Within HSE06, Hf₂Ta₂GeSi [P4mm] is found to have a calculated band gap of 0.00 eV.
Within HSE06, MoRu2 [P-6m2] is found to have a calculated band gap of 0.00 eV.
Mg₂GeSiN₄ [I4̄] was studied in DD-RSH-CAM, where its calculated band gap equals 5.65 eV.
LaAlPAs [P-4m2] (on the lattice of InAlPAs) was studied in PBEsol, where its calculated band gap equals 0.00 eV.
Within LDA (VWN), GaHgCl [P3m1] is found to have a calculated band gap of 0.92 eV.
Within r2SCAN+SOC, Pb₄Mg₂S₅Se [Pmm2] is found to have a calculated band gap of 0.43 eV.
Within HSE06, WNbTe₄ [Cm] is found to have a calculated band gap of 0.00 eV.
ordered Ga₀.₂₅Al₀.₇₅N [R3m] ((0001) plane strained biaxially by -1%) was studied in evGW@r2SCAN, where its calculated band gap equals 4.53 eV. When Ga0.25Al0.75N (alloy, P63mc) is measured, the band gap is 5.2 eV (film, doped, 295 K, photoluminescence).
Within HISS, AlGa₃P₂Sb₂ [P3m1] (remark: doubtful) is found to have a calculated band gap of 0.47 eV.
InGa6As7 [I-4m2] was studied in LDA (remark: doubtful: the gap is so narrow that the bands may be crossed or inverted), where its calculated band gap equals 0.07 eV.
Within HSE06, ZnNiNa₂O₄ [P2/m] (+2.4% [100] uniaxial strain) (remark: doubtful) is found to have a calculated band gap of 1.13 eV.
Within evGW0@r2SCAN, Ga5P4Sb [R3m] (at 6 GPa) (remark: doubtful) is found to have a calculated band gap of 0.79 eV.
Pt₂MgSi₂ [C2/m] was studied in HSE06, where its calculated band gap equals 0.00 eV.
Within r2SCAN, KLu2TaO6 [C2/m] is found to have a calculated band gap of 4.34 eV.
Within r2SCAN+SOC, AgHg2GaSe2S2 [Cm] is found to have a calculated band gap of 0.16 eV.
Within MN12-SX, Y₂GeCl₂ [C2/m] is found to have a calculated band gap of 0.57 eV.
silver aluminium diselenide [P4̄m2] ((001) plane strained biaxially by -0.75%) was studied in HSE06, where its calculated band gap equals 1.87 eV. Experiment gives unstrained AgAlSe2 (chalcopyrite, I-42d) a band gap of 2.55 eV.
Within HSE06, Ag₂SrGe₂ [I4/mmm] is found to have a calculated band gap of 0.00 eV.
Within LDA, 2H β-gallium monoselenide (at 0.5 GPa) is found to have a calculated band gap of 0.73 eV. Experiment gives GaSe (P63/mmc) at ambient pressure a band gap of 2.0 eV.
Within HSE06, La3YO [Pm-3m] (at 1.5 GPa) is found to have a calculated band gap of 0.00 eV.
Zr₃C₂ [C2/m] (at the lattice parameters of Ti₃C₂) was studied in HSE06, where its calculated band gap equals 0.00 eV.
Within HISS, Sn₂AuNi₃ [P3̄m1] is found to have a calculated band gap of 0.00 eV.
Within optB88-vdW, W2Mo2S7Se [P3m1] (-1.5% biaxial strain in the (0001) plane) is found to have a calculated band gap of 0.81 eV.
Ru₅TaSi₄ [P4/mmm] ((110) plane strained biaxially by -1.5%) was studied in HSE06, where its calculated band gap equals 0.00 eV.